[r2SCAN meta-GGA] tetragonal Pb2Fe2OS2F2 (space group I4/mmm, no. 139), at 2 GPa (remark: doubtful: two programs disagree under PBEsol): near-E_F spin polarization = -99.61 %
[MS1] tetragonal PrMn2Ge2 (space group I4/mmm, no. 139): near-E_F spin polarization = 21.60 %, maximum local spin moment = 2.350 Bohr magnetons; vs lab value: ordered moment 2.8 μB (for Mn, 2 K, neutron diffraction)
[GGA-PBEsol] tetragonal Sr8CoIrAu2 (space group I4/mmm, no. 139) (remark: doubtful): near-E_F spin polarization = -31.09 %, maximum local spin moment = 0.445 Bohr magnetons
[MS-PBEl] monoclinic Ti4S3O3 (space group C2, no. 5): near-E_F spin polarization = -12.61 %, maximum local spin moment = 0.434 Bohr magnetons
[BEEF-vdW] TiV2CN2 (space group P3m1): near-E_F spin polarization = 5.77 %, maximum local spin moment = 0.469 Bohr magnetons
[r2SCAN meta-GGA] tetragonal MnAg2 (space group P4/nmm, no. 129) (remark: not the ground state; doubtful): near-E_F spin polarization = -48.28 %
[r2SCAN meta-GGA] trigonal CaCo2O6 (space group P-31m, no. 162), +0.75% uniaxial strain along [11-20]: near-E_F spin polarization = -100 %, maximum local spin moment = 1.088 Bohr magnetons, longitudinal stress in uniaxial tension (+) or compression (−) = 1.069 GPa
[r2SCAN meta-GGA] cubic Mn2CoSn (space group F-43m, no. 216), +2% biaxial strain in the (111) plane, other dimensions held (remark: doubtful: the run may have ended in a false, metastable or unconverged electronic or spin state): near-E_F spin polarization = 90.12 %, maximum local spin moment = 3.946 Bohr magnetons
[rVV10] trigonal NbMoSeTe3 (space group P3m1, no. 156): near-E_F spin polarization = -14.30 %, isotropic shear modulus μ (Hill approximation) = 21.59 GPa, isotropic Young's modulus in the Voigt–Reuss–Hill (VRH) scheme = 54.64 GPa, elastic constant C11 = 108.6 GPa, elastic constant C12 = 30.08 GPa, elastic constant C13 = 15.29 GPa
[r2SCAN+D3(BJ)-ATM] CuAl2O4 spinel: near-E_F spin polarization = -96.99 %, maximum local spin moment = 0.672 Bohr magnetons
[HISS] tetragonal Sc4HfTiIn6 (space group I4/mmm, no. 139): near-E_F spin polarization = 25.03 %, maximum local spin moment = 0.591 Bohr magnetons
[LAK] cubic PtNiSi (space group F-43m, no. 216), on the lattice of PtPdSi: near-E_F spin polarization = 26.82 %
[HSE06 hybrid DFT] tetragonal InMnSn (space group P4/nmm, no. 129) (remark: doubtful): near-E_F spin polarization = 5.15 %
[GGA-PBEsol] tetragonal Y2TiNbGe2 (space group P-4m2, no. 115): near-E_F spin polarization = 17.99 %, isotropic shear modulus μ (Hill approximation) = 49.37 GPa, isotropic Young's modulus in the Voigt–Reuss–Hill (VRH) scheme = 127.4 GPa, elastic constant C11 = 137.7 GPa, elastic constant C12 = 101.2 GPa, elastic constant C13 = 63.87 GPa
[GGA-PBEsol] Ni7Ag (space group Fm-3m): near-E_F spin polarization = -77.20 %, isotropic shear modulus μ (Hill approximation) = 88.71 GPa, isotropic Young's modulus in the Voigt–Reuss–Hill (VRH) scheme = 233.1 GPa, elastic constant C11 = 275.6 GPa, elastic constant C12 = 174.8 GPa, elastic constant C44 = 129.5 GPa
[optB88-vdW] cubic V6CuAu (space group Pm-3, no. 200): near-E_F spin polarization = 16.37 %, maximum local spin moment = 0.265 Bohr magnetons
[TPSS] hexagonal VZn3 (space group P63/mmc, no. 194) (remark: doubtful): near-E_F spin polarization = 5.20 %
[GGA-PBEsol] hexagonal TiCoGe (space group P-62m, no. 189), +3.6% biaxial strain in the (0001) plane: near-E_F spin polarization = 2.90 %, maximum local spin moment = 0.481 Bohr magnetons, energy relative to the unstrained structure = 18.83 meV atom⁻¹, mean in-plane stress σ_∥ (positive = tensile) = 6.012 GPa
[HSE06 hybrid DFT] cubic Mg2NiPd (space group Fm-3m, no. 225), on the lattice of Mg2NiCu: near-E_F spin polarization = 37.80 %, maximum local spin moment = 0.499 Bohr magnetons
[DFT-LDA] trigonal Au2CrO2 (space group P-3m1, no. 164), -0.5% biaxial strain in the (0001) plane: near-E_F spin polarization = 86.14 %, maximum local spin moment = 2.485 Bohr magnetons
[GGA-PBEsol] monoclinic Mo2InGaO6 (space group Pm, no. 6) (remark: doubtful): near-E_F spin polarization = 53.17 %
[r2SCAN+rVV10] HfMoNi2Ge4 (space group P4mm): near-E_F spin polarization = -39.26 %, maximum local spin moment = 0.384 Bohr magnetons
[r2SCAN-L] tetragonal Sr2Mn2OSe2F2 (space group I4/mmm, no. 139), at 12 GPa: near-E_F spin polarization = 49.02 %, maximum local spin moment = 4.281 Bohr magnetons
[GGA-PBEsol] CuMoO4-III, -1.5% biaxial strain in the (010) plane (remark: not the ground state): near-E_F spin polarization = -15.81 %, maximum local spin moment = 0.516 Bohr magnetons, energy relative to the unstrained structure = 3.100 meV atom⁻¹, mean in-plane stress σ_∥ (positive = tensile) = -2.923 GPa